DFT results

hybrid DFT (HSE06) run on In₈SSe₄Te₃, sheet finished: calculated E_gap = 2.09 eV
DFT (PBEsol) run on CdZnTe2 (P3m1), (11-20) surface, 9.0 Å film finished: calculated E_gap = 1.67 eV
HSE06@PBE run on zinc-blende CdSe (F4̄3m) finished: calculated E_gap = 1.25 eV; vs experimental value: band gap 1.7 eV (zincblende, 300 K)
DFT (LDA) run on rhombohedral S₆SnTaTi (R3) finished: calculated E_gap = 0.00 eV
RPBE run on MgZnSe2 (R3m), (11-20) surface, 6.1 Å film finished: calculated E_gap = 2.39 eV
hybrid DFT (HSE06) run on rhombohedral ordered PbS₀.₇₅Se₀.₂₅ (R3̄m) finished: calculated E_gap = 0.96 eV
HSE06@PBE run on zinc-blende GaSb (F-43m), (110) surface, 4.3 Å film finished: calculated E_gap = 1.46 eV; vs experimental value: bulk GaSb (sphalerite, F-43m): band gap 0.68 eV (298 K)
PBE0@PBE run on trigonal ordered Al₀.₅Ga₀.₅N (P3m1), (112̄0)-oriented surface, t_film = 7.9 Å finished: calculated E_gap = 4.15 eV
PBE0@PBE run on alpha-Ga₂O₃ finished: calculated E_gap = 4.77 eV; vs experimental value: band gap 5.1 eV (α, corundum)
DFT (r2SCAN) run on orthorhombic Ge₂MnNi₂ (Cmcm), (001)-oriented surface, t_film = 4.8 Å (remark: doubtful) finished: calculated E_gap = 0.00 eV
HSE06@PBE run on monoclinic Al₂O₇Si₂ (C2/c), (001)-oriented surface, t_film = 13.2 Å finished: calculated E_gap = 6.62 eV
HSE06@PBE run on Ta2O5 (Pmmn), (010) surface, 13.0 Å film finished: calculated E_gap = 2.77 eV; vs experimental value: bulk Ta2O5 (Amm2): band gap 4.0 eV (powder, diffuse reflectance)
hybrid DFT (HSE06) run on chalcopyrite CuSe₂Tl, (110)-oriented surface, t_film = 6.2 Å finished: calculated E_gap = 0.84 eV
r2SCAN0 run on orthorhombic Ag₂GeS₃ (Cmc2₁) finished: calculated E_gap = 2.59 eV; vs experimental value: band gap 2.04 eV (powder, UV-vis diffuse reflectance)
HSEsol run on InN (F-43m) finished: calculated E_gap = 0.49 eV; vs experimental value: band gap 0.61 eV (zincblende, direct)
HSE06+D3(BJ) run on TlAlPAs (Pm), (010) surface, 10.4 Å film finished: calculated E_gap = 1.45 eV